| Crystal | Symmetry | System | Functional | Remark | Result | expt. |
|---|---|---|---|---|---|---|
| Hf₃Nb₅N₈ (hafnium niobium nitride) | Fmm2 | -1.5% biaxial strain in the (001) plane | MACE-MPA-0 (machine-learned potential) | - | volume 11 Å³/atom | - |
| Mg₂GeSiN₄ | Pc | - | PBE0 | - | calculated smallest direct gap 5.993 eV | - |
| yttrium tantalate | P-4m2 | - | PW91 | - | volume 12 Å³/atom | YTaO4 (P2/c): volume = 12.21 Å³/atom (diffraction) |
| zinc-blende gallium antimonide | F-43m | -2.4% uniaxial strain along [001] | PET-OMAD-S+D3(BJ) (machine-learned potential) | - | energy relative to the unstrained cell 2.154 meV/atom; uniaxial stress, positive in tension -1.020 GPa | - |
| In₃PAsSb | P3m1 | - | PET-MAD-S 1.6 (machine-learned potential) | - | volume 30 Å³/atom | - |
| Ge2N2O | Cmc21 | +1.2% uniaxial strain along [001] | PBE | - | volume 14 Å³/atom | unstrained Ge2N2O (Cmc21): volume = 13.68 Å³/atom (diffraction) |
| WCrO₆ (tungsten chromium oxide) | Pm | - | PBE+D3(BJ) | doubtful | hole mass (harmonic mean over directions) 3.590 m_e | - |
| Ti₂TaW₃ intermetallic | P3m1 | +0.8% biaxial strain in the (0001) plane | PBEsol | - | volume 16 Å³/atom | - |
| Sr2SiMnO6 | P-3m1 | - | PBEsol | not the ground state; doubtful | hole mass (harmonic mean over directions) 1.651 m_e | - |
| BaNi₂As₂ (barium nickel arsenide) | C2/m | - | PBE | - | shortest distance from Ba to its first shell of neighbours 3.438 Å; longest distance from Ba to its first shell of neighbours 4.183 Å | - |
| 3C-SiC | F-43m | - | PBE | - | lattice constant a 4.389 Å; density 3.151 g/cm³; mean distance to the nearest neighbour 1.900 Å | a = 4.36 Å (3C, 298 K), density = 3.19 g/cm³ (β, single crystal, whisker) |
| NbTaCSi | R3m | - | r²SCAN+rVV10 | - | calculated band gap 0.0 eV | - |